Ba21Al40 (P31m): calculated and measured properties

Volume: calculated: DFT (r2SCAN) 27.61 Å³/atom | experiment: 27.28 Å³/atom (293 K, diffraction)